DFT results

| crystal | space group | case | theory | remark | result | observed |
|---|---|---|---|---|---|---|
| GaNb2Sb3 | P-4m2, #115 | - | OFR2 | - | enthalpy of formation -0.31 eV atom⁻¹ | - |
| IrPtSn4 | P4/mmm, #123 | under biaxial strain of -1.6% in the (001) plane | r2SCAN+SOC | - | volume per atom 21.6 A^3/atom | - |
| As2BaCu | R-3m, #166 | - | r2SCAN+SOC | - | enthalpy of formation -0.44 eV atom⁻¹ | - |
| Au3CsRb2Sb2 | R-3m, #166 | - | SCAN | - | enthalpy of formation -0.61 eV atom⁻¹ | - |
| hcp Li | - | - | WC | - | electronic DOS in a window of about ±0.4 eV centered on the Fermi energy 0.464 states/eV per atom | - |
| cubic AlSb | - | under biaxial strain of -2% in the (111) plane | PBEsol+SOC | - | volume per atom 28.5 A^3/atom | unstrained AlSb (F-43m): volume 28.86 Å³/atom (diffraction) |
| CCd2Sc2 | R-3m, #166 | - | r2SCAN meta-GGA | - | electronic DOS in a window of about ±0.2 eV centered on the Fermi energy 0.534 states/eV per atom; ħω_p (directional average) 4.171 eV; unscreened plasma energy in the basal plane 4.519 eV; free-carrier plasma energy in the c direction 3.368 eV; product of resistivity and electron mean free path, averaged over directions 15.08 10⁻¹⁶ Ω m²; basal-plane ρλ 13.62 10⁻¹⁶ Ω m² | - |
| Ag2Cu | P4/nmm, #129 | - | WC | - | volume per atom 15.1 A^3/atom | - |
| HfS3Se3V2 | P3m1, #156 | with the lattice vectors of HfSn2S3Se3 | r2SCAN+rVV10 | - | magnetic moment per atom 0.24 μB per atom | - |
| Sc7GaN8 | Cmmm | - | DFT (PBEsol) | - | lowest ω_opt(Γ) (< 0 if imaginary) 119.1 cm-1; lattice thermal conductivity (κxx + κyy + κzz)/3 at 300 K 8.816 W/(m K); average lattice thermal conductivity of the isotopically pure crystal at 300 K 8.824 W/(m K) | - |
| K2LiScI3Br3 | Cm | - | DFT-LDA | doubtful: it includes the strain energy of another functional's geometry | enthalpy of formation -1.81 eV atom⁻¹ | - |
| CrPb3SeTe3 | R3m, #160 | - | AM05 | doubtful: it includes the strain energy of another functional's geometry | enthalpy of formation -0.24 eV atom⁻¹ | - |